Simulation summary

formula & space group & functional & remark & result & measured \\
\hline
Na$_3$Sr$_2$TcO$_6$ & No. 12 & HSE06 hybrid DFT & - & theoretical min. direct gap 1.93 eV & - \\
Y$_3$InS$_6$ & No. 58 & r2SCAN meta-GGA & - & theoretical min. direct gap 1.38 eV & - \\
Li$_3$CuZr$_2$S$_6$ & No. 12 & HSE06 hybrid DFT & - & theoretical min. direct gap 1.39 eV; theoretical energy gap including spin-orbit interaction 1.39 eV & - \\
Nb3TeBr3Cl4 & P3m1 & HSE06 hybrid DFT & - & theoretical min. direct gap 1.59 eV; theoretical energy gap including spin-orbit interaction 1.59 eV; theoretical direct gap E$_g$,dir with spin-orbit coupling included 1.59 eV & - \\
RbLiZnPo2 & I-4m2 & HSE06 hybrid DFT & - & theoretical min. direct gap 1.44 eV; theoretical energy gap including spin-orbit interaction 0.66 eV; theoretical direct gap E$_g$,dir with spin-orbit coupling included 0.66 eV & - \\
K2Zn2MnS4 & C2/m & HSE06 hybrid DFT & - & theoretical min. direct gap 2.67 eV & - \\
Rb$_3$Sc(OH)$_6$ & No. 167 & HSE06 hybrid DFT & - & theoretical min. direct gap 5.49 eV; theoretical energy gap including spin-orbit interaction 5.48 eV & - \\
Tl3Mn2SnBr9 & P-3m1 & HSE06 hybrid DFT & - & theoretical min. direct gap 3.42 eV; theoretical energy gap including spin-orbit interaction 2.85 eV & - \\
CuAsOSe & No. 4 & HSE06 hybrid DFT & - & theoretical min. direct gap 1.70 eV; theoretical energy gap including spin-orbit interaction 1.64 eV & - \\
Bi$_7$O$_5$F$_{11}$ & No. 5 & HSE06 hybrid DFT & - & theoretical min. direct gap 5.31 eV; theoretical energy gap including spin-orbit interaction 4.70 eV; theoretical direct gap E$_g$,dir with spin-orbit coupling included 4.75 eV & band gap 4.05 eV (UV-vis diffuse reflectance) \\
BiCuO$_2$ & No. 194 & r2SCAN meta-GGA & - & theoretical min. direct gap 1.55 eV; theoretical energy gap including spin-orbit interaction 0.24 eV & - \\
Ag$_3$TiF$_7$ & No. 160 & r2SCAN meta-GGA & - & theoretical min. direct gap 2.06 eV & - \\
Sr$_3$Ga$_2$Sb$_4$ & No. 15 & HSE06 hybrid DFT & - & theoretical min. direct gap 0.61 eV; theoretical energy gap including spin-orbit interaction 0.39 eV; theoretical direct gap E$_g$,dir with spin-orbit coupling included 0.50 eV & - \\
ordered Rb$_{0.5}$K$_{0.5}$MgP & No. 99 & HSE06 hybrid DFT & - & theoretical min. direct gap 2.50 eV; theoretical energy gap including spin-orbit interaction 2.41 eV & - \\
Cs$_3$AsO$_4$ & No. 62 & HSE06 hybrid DFT & - & theoretical min. direct gap 5.15 eV; theoretical energy gap including spin-orbit interaction 5.15 eV & - \\
SmDyS$_2$I$_2$ & No. 25 & HSE06 hybrid DFT & 4f levels left out & theoretical min. direct gap 3.49 eV; theoretical energy gap including spin-orbit interaction 3.32 eV; theoretical direct gap E$_g$,dir with spin-orbit coupling included 3.32 eV & - \\